Computed values

compound; symmetry; case; theory; remark; result; experimental value
NiBi2; C2/m; at 1 GPa; WC; -; volume 22.9 Å³ per atom; -
Ba2CuO3; Immm, #71; under biaxial strain of +1.5% in the (001) plane; HSE06 hybrid DFT; -; "density of states within about 0.2 eV of the Fermi level 0.089 states/eV per atom; energy relative to the unstrained cell 3.168 meV/atom; mean in-plane stress, positive in tension 1.964 GPa"; -
TiIrRhIn; I-4m2, #119; -; RPA@r2SCAN; -; energy of formation -0.70 eV per atom; -
Cs3TaS4; I-43m; on the lattice of Tl3TaS4; PET-OMat-S (machine-learned potential); -; lowest optical phonon at the zone centre (negative if imaginary) 47.18 cm⁻¹; -
CsAlBiH; P3m1, #156; -; RPA@r2SCAN; -; energy of formation -0.39 eV per atom; -
LiGaSe2 (lithium gallium selenide); I-42d, #122; -; RS-DDH; -; computed smallest direct gap 3.466 eV; band gap 3.4 eV (powder, optical band gap)
ZrAuZn4; P6/mmm, #191; under biaxial strain of -0.8% in the (11-20) plane; r2SCAN meta-GGA; -; lowest optical phonon at the zone centre (negative if imaginary) 70.52 cm⁻¹; -
SrSe (strontium selenide); P6_3/mmc, #194; -; AM05; -; computed band gap 2.37 eV; SrSe (NaCl type, Fm-3m): band gap 3.81 eV (single crystal, 2 K, indirect, X conduction band to Γ valence band)
In2S3 (indium sulfide); Imm2, #44; -1% uniaxial deformation along [100]; PBEsol+D3(BJ); -; volume 23.9 Å³ per atom; unstrained In2S3 (R-3c): volume 21.83 Å³/atom (diffraction)
In4N2PAs; Pm; -; HSE06 hybrid DFT; -; volume 20.8 Å³ per atom; -
Ba2LiAuAs2; P-6m2; +1% biaxial strain in the (10-10) plane; DFT-LDA; -; density of states within about 0.2 eV of the Fermi level 0.027 states/eV per atom; -
Ga2Al2BN5; Imm2, #44; -; DFT (PBEsol); -; mean electron mass 0.42 electron masses; -
CaAl2C2; P-3m1; -1.2% biaxial strain in the (0001) plane; mBEEF; -; "energy relative to the unstrained cell 4.497 meV/atom; mean in-plane stress, positive in tension -4.558 GPa"; -
Ta2ZrC3; Immm, #71; -; SG4; -; energy of formation -0.79 eV per atom; -
Sb3GaS3Se3; R3; -; DFT-LDA; without LO-TO splitting; top optical phonon 280 cm⁻¹; -
TiNi2Al; P4/mmm, #123; -; DFT (PBEsol); -; "resistivity times mean free path, ρλ (in the basal plane) 9.533 10⁻¹⁶ Ω m²; resistivity times mean free path, ρλ (along c) 6.999 10⁻¹⁶ Ω m²"; -